Computed values

| Formula | Space group | System | Theory | Remark | Result | experimental value |
|---|---|---|---|---|---|---|
| Ca3P3N7 | P2/c | T = 300 K | r²SCAN | - | median free path (heat carriers) 2.5 nm; median speed (heat carriers) 3.1 km/s; median lifetime (heat carriers) 0.91 ps | - |
| Ca3Sn2O7 | Cmc2_1 | - | r²SCAN | signs depend on the cell's orientation | piezoelectric stress coefficient (e15) -0.08 C/m²; piezoelectric stress coefficient (e24) 0.06 C/m²; piezoelectric stress coefficient (e31) -0.25 C/m²; piezoelectric stress coefficient (e32) -0.17 C/m²; piezoelectric stress coefficient (e33) 0.42 C/m² | - |
| wurtzite cobaltous oxide | P6_3mc | - | r2SCAN+U | without LO-TO splitting | highest zone-center phonon 540 cm-1 | CoO (rocksalt, paramagnetic, Fm-3m): highest zone-centre phonon 335.7 cm⁻¹ (single crystal, 295 K, infrared reflectivity) |
| Sr2HoSbO6 | P21/c | - | r²SCAN | - | electronic permittivity 3.71; ionic permittivity 13.0; refractive index 1.93; birefringence 0.009; reflectance below the gap 0.100; electronic polarisability 15.8 Å³ per formula unit | - |